Calculated properties

| Formula | Symmetry | System | experiment | Functional | Result |
|---|---|---|---|---|---|
| rhombohedral ScIn₂GaO₆ | R3, #146 | under biaxial strain of +1.5% in the (0001) plane, other dimensions fixed | - | PBEsol | computed smallest direct gap 2.322 eV |
| cubic MnZn | Pm3̄m, #221 | - | volume = 14.47 Å³/atom (diffraction) | PBE | volume 13.4 Å³/atom |
| trigonal GeSi₂ | P3m1, #156 | +2% strain along the [0001] axis, no transverse cell relaxation | - | GFN1-xTB (tight binding) | hole mass (harmonic mean over directions) 0.246 m_e; energy relative to the unstrained cell 4.066 meV/atom; uniaxial stress, positive in tension 2.811 GPa |
| orthorhombic NaIO₂F₂ | Cmcm, #63 | - | - | PBEsol | longest distance from Na to its first shell of neighbours 2.342 Å |